DFT results

At the PET-OMat-S (machine-learned potential) level, tetragonal NiCs₂Cl₅ (I4mm) shows a bulk modulus B0 of 10 GPa.
At the HISS level, tetragonal ordered ZrIn₀.₅Al₀.₅ (P4/mmm) shows a density of electronic states g(E) within roughly 0.2 eV on either side of the Fermi level of 0.511 states/eV per atom and an average vF of 5.167 10⁵ m/s.
At the r2SCAN level, hexagonal Co₇Rh₃ (P-6m2) shows a density of electronic states g(E) within roughly 0.4 eV on either side of the Fermi level of 0.838 states/eV per atom, a degree of spin polarisation around EF of -51.17 % and a highest spin magnetic moment among all atomic sites of 1.953 μ_B.
At the HSE06 level, a (11-20)-oriented hexagonal RhLaGe surface (P6₃/mmc) (6.4 Å film) shows an electron work function of 3.39 eV.
At the mBEEF level, monoclinic Pb₂RuMgO₆ (C2/m) shows a density of electronic states g(E) within roughly 0.4 eV on either side of the Fermi level of 0.242 states/eV per atom, a degree of spin polarisation around EF of 63.22 % and a highest spin magnetic moment among all atomic sites of 1.535 μ_B.
According to r2SCAN, a (11-20)-oriented rhombohedral ZnAu₄LaMg₂ surface (R-3m) (4.5 Å film) has a mean nearest-neighbour distance of 2.734 Å, a film thickness (nucleus to nucleus) of 3.105 Å and a minimum nearest-neighbour distance of 2.674 Å.
According to r²SCAN+SOC, a neutral Cu interstitial in Li2CaThTe4 (P2/m) (32-atom cell, from the pure elements) (remark: doubtful: it includes the strain energy of another functional's geometry) has a defect formation energy of 1.02 eV.
At the PBEsol level, a Fe-on-Ni substitution in cubic Zn₂NiCo (Fm-3m) (1 in 8) shows a density of electronic states g(E) within roughly 0.4 eV on either side of the Fermi level of 0.778 states/eV per atom, a degree of spin polarisation around EF of -24.58 %, a total magnetization of the cell of 3.642 μ_B and a highest spin magnetic moment among all atomic sites of 2.399 μ_B.
At the PET-OMat-S (machine-learned potential) level, a neutral Au vacancy defect in monoclinic Al₆Au₂Pd (C2/m) (45-atom cell, from the pure elements) shows a defect formation energy of 2.48 eV.
At the PBEsol level, tetragonal Ru₂ZrSi₂ (I4/mmm) shows a lowest q = 0 optical phonon frequency ν_opt (minus sign if imaginary) of 103.8 cm^-1.
At the HSE06 level, Sc2IrAl (P4/mmm) shows a theoretical bandgap of 0.00 eV.
Experimentally, undoped ZrBaO3 (Pm-3m) has a band gap of 5.02 eV (powder, diffuse reflectance). According to r2SCAN, a Cr-on-Zr substitution in cubic ZrBaO₃ (25% Cr) has a theoretical largest Eg near the Fermi energy of 2.319 eV.
According to HISS, a neutral Ag vacancy (site 2 of 7) in AuAg12Sn3 (Amm2) (32-atom cell) has a density of electronic states g(E) within roughly 0.4 eV on either side of the Fermi level of 0.253 states/eV per atom.
According to PBEsol, a (001)-oriented monoclinic Sn₄Ni₂Co surface (C2/m) (10.0 Å film) has an electron work function of 4.20 eV.
Experimentally, UKO3 (Pm-3m) has an ordered moment of 0.2 μB (for U, low-temperature neutron powder diffraction). At the HLE16 level, perovskite UKO₃ shows a highest spin magnetic moment among all atomic sites of 1.386 μ_B.
At the vdW-DF-C09 level, hexagonal Ir₃HfCa₂ (P6₃/mmc) (remark: doubtful: it includes the strain energy of another functional's geometry) shows an E_form of -0.62 eV per atom.
According to optB88-vdW, a neutral Sb vacancy defect in triclinic Sr₂SbSnAs (P-1) (30-atom cell) has a theoretical HOMO-LUMO energy gap ΔEHL of 0.000 eV.
At the r2SCAN level, a (100)-oriented monoclinic Ni₂PdCoFe₂ surface (C2/m) (11.3 Å film) shows a surface energy of 2.08 J/m2.
At the PBEsol level, an Ag-on-In substitution (site 1 of 2) in bixbyite In₂O₃ (1 in 16) shows a total magnetization of the cell of 2 μ_B and a highest spin magnetic moment among all atomic sites of 0.714 μ_B.
According to PET-OMAD-S (machine-learned potential), orthorhombic Cd₄Pt₄La₃ (Immm) has a bulk modulus B0 of 89 GPa.
According to r2SCAN, the (010) surface of Mg5La6Ag (Cmmm) (16.5 Å film) has a surface energy of 0.87 J/m2.
According to TPSS, a (11-20)-oriented rhombohedral KFrI₂ surface (R-3m) (13.0 Å film) (remark: doubtful: it includes the strain energy of another functional's geometry) has a surface energy of 0.12 J/m2.
At the r²SCAN+D3(BJ) level, a neutral In vacancy defect in monoclinic ordered LiInS₀.₅Te₁.₅ (C2) (32-atom cell) shows a theoretical largest Eg near the Fermi energy of 0.707 eV and a theoretical HOMO-LUMO energy gap ΔEHL of 0.707 eV.
According to LDA, the (10-10) surface of TiV2 (P63/mmc) (4.3 Å film) (remark: doubtful: it includes the strain energy of another functional's geometry) has a surface energy of 2.42 J/m2.